Simulation summary

At the r²SCAN+rVV10 level, Cu2Ni5Cr [I4/mmm] shows an electronic density of states near the Fermi level (within about 0.4 eV) of 0.917 states/eV per atom, a spin polarization P close to the Fermi level of -5.32 % and a maximum atom-resolved spin moment of 2.386 Bohr magnetons.
At the HISS level, the CaSrGe(100) surface [P4/nmm] (12.2 Å thin film) shows an IP of 3.0 eV.
At the HSE03 level, super-Cmcm indium antimonide shows an electronic density of states near the Fermi level (within about 0.4 eV) of 0.293 states/eV per atom.
At the r2SCAN meta-GGA level, the Y2NO(10-10) surface [R-3m] (9.8 Å thin film) shows an E_vac − E_F of 3.4 eV.
According to DFT-LDA, the Mo2WGe6(010) surface [Fmmm] (8.2 Å thin film) has an E_vac − E_F of 4.6 eV.
According to vdW-DF3-opt2, iron disilicide [P4/mmm] has an electronic density of states near the Fermi level (within about 0.4 eV) of 0.423 states/eV per atom.
According to DFT (PBEsol), Nb substituting for La in La2MgGeO6 [R-3] (substituted fraction x = 1/8) has a total magnetic moment per cell of 1.998 Bohr magnetons and a maximum atom-resolved spin moment of 1.372 Bohr magnetons.
At the r2SCAN meta-GGA level, the ScMgS2(11-20) surface [R-3m] (7.2 Å thin film) shows an avg. NN distance r_NN of 2.495 angstrom, an extent of the slab's atomic coordinates along the surface normal of 5.613 angstrom and a shortest interatomic distance of 2.460 angstrom.
At the HSE06 hybrid DFT level, PbSnFeLiO6 [R3] (remark: doubtful: the run may have ended in a false, metastable or unconverged electronic or spin state) shows a maximum atom-resolved spin moment of 1.811 Bohr magnetons.
At the LC-ωPBE level, Sc2BaO4 [I4_1/amd] shows a calculated widest band gap in the vicinity of the Fermi level of 10.31 eV and a calculated highest occupied to lowest unoccupied eigenvalue gap of 10.31 eV.
According to SCAN, PdGeSe3 [C2/m] has a strong-absorption edge at α = 10 × 10⁴ cm⁻¹ of 1.830 eV, a reflectance at 589 nm of 40.38 %, a n at 589 nm of 4.146, a k at 589 nm of 1.156, a n at 193 nm of 1.877 and a k at 193 nm of 1.833.
At the r2SCAN meta-GGA level, Sr4Sn2Bi5 [P2/m] shows a calculated band gap of 0.0 eV.
At the HSE06 hybrid DFT level, Bi substituting for Sn in GeSi3C3Sn [Pm] (1 in 4) shows an electronic density of states near the Fermi level (within about 0.4 eV) of 0.051 states/eV per atom.
According to revTPSS, Ga2Ti6As [P-62m] (remark: doubtful: it includes the strain energy of another functional's geometry) has a ΔH_f of -0.6 eV atom⁻¹.
According to r2SCAN meta-GGA, the Al5Ni(110) surface [P4/mmm] (9.9 Å thin film) has an electronic density of states near the Fermi level (within about 0.2 eV) of 0.388 states/eV per atom.
At the DFT (PBEsol) level, SnPbRb2F6 [R3] shows a cell parameter a of 6.807 angstrom and a cell parameter along the c axis of 15.10 angstrom.
At the mBEEF level, Al3GaN2SbAs [Cm] (remark: doubtful: it includes the strain energy of another functional's geometry) shows an excess enthalpy over a mechanical mixture of Cmm2 GaAl3N2Sb2 and Cmm2 GaAl3N2As2 of 38.32 meV/atom.
At the DFT (PBEsol) level, SrCl4 [P-1] shows an aggregate shear-wave velocity V_S of 1.288 km s⁻¹ and an elastic-constant Debye temperature T_D of 139.8 K.
According to r2SCAN meta-GGA, a (110) surface slab of Pd3Ca2 (thickness ≈ 9 Å) has an E_vac − E_F of 3.5 eV.
At the DD-RSH-CAM level, the neutral O vacancy (2-fold site) in Mo2NaCs3O8 [P-3m1] (cell size N_atoms = 28) shows a calculated highest occupied to lowest unoccupied eigenvalue gap of 4.653 eV.
According to r²SCAN+D3(BJ)+SOC, the (100) surface of BaAg2BSe4 [I-42m] (17.0 Å film) (remark: doubtful: it includes the strain energy of another functional's geometry) has a γ_surf of 0.6 J/m2.
At the optPBE-vdW level, Gd2SiO5 [P21/c] shows a calculated widest band gap in the vicinity of the Fermi level of 3.146 eV and a calculated highest occupied to lowest unoccupied eigenvalue gap of 3.146 eV. Measurements on it find a band gap of 5.95 eV.
According to r2SCAN meta-GGA, Mg3Hg2Se5 [I-4m2] has a cell parameter a of 4.283 angstrom and a cell parameter along the c axis of 30.04 angstrom.
At the DFT (PBEsol) level, the neutral Pd vacancy in Al5Pd [I4/mcm] (cell size N_atoms = 48) shows an electronic density of states near the Fermi level (within about 0.4 eV) of 0.305 states/eV per atom.